First-principles data

Compound	Space group	Case	expt.	Method	Remark	Result
YScAlN3	#44	at p = 8 GPa	-	LDA (VWN)	-	calculated bandgap 0.4 eV
ZnGeN2	#156	under biaxial strain of +1.6% in the (10-10) plane	unstrained ZnGeN2 (Pna21): volume 11.40 Å³/atom (diffraction)	revPBE+D3(BJ)	-	volume per atom 12 Å3/atom
MgZnO2	#12	+1% [010] uniaxial strain	MgZnO2 (alloy, P63mc): band gap 4.5 eV (film)	PBEsol	-	calculated minimum vertical band gap 1.922 eV
NbReSi4	#12	under biaxial strain of +1.6% in the (001) plane	-	PBE	-	maximum distance from Nb to its first-shell neighbors 2.684 Å; perpendicular strain ε_⊥ along the (001) normal -0.841 %
protoenstatite (MgSiO3)	-	under biaxial strain of -3% in the (010) plane	MgSiO3 (Pbcn): a = 9.349, b = 8.929, c = 5.361 Å (diffraction, on the paper's own axes); unstrained MgSiO3 (protoenstatite, Pbcn): density 3.101 g/cm³ (298 K, X-ray diffraction)	LDA	-	a-axis lattice constant 8.932 Å; unit-cell parameter b 8.887 Å; lattice parameter c 5.122 Å; volumetric mass density 3.280 g/cm^3; nearest-neighbor distance averaged over all atoms 1.685 Å; minimum distance from Mg to its nearest neighbors 1.982 Å
Ga2AlAsSb2	#156	under biaxial strain of +1.5% in the (0001) plane	-	SevenNet-l3i5 (machine-learned potential)	without LO-TO splitting	top zone-centre optical mode 308 cm-1
trigonal Te	#152	under biaxial strain of +1% in the (10-10) plane	unstrained Te (P3121): volume 33.94 Å³/atom (diffraction)	PBE+D3(BJ)	-	volume per atom 32 Å3/atom
Lu2MoN2O2	#187	at p = 2.5 GPa	-	LAK	doubtful	spin polarization near E_F -27.67 %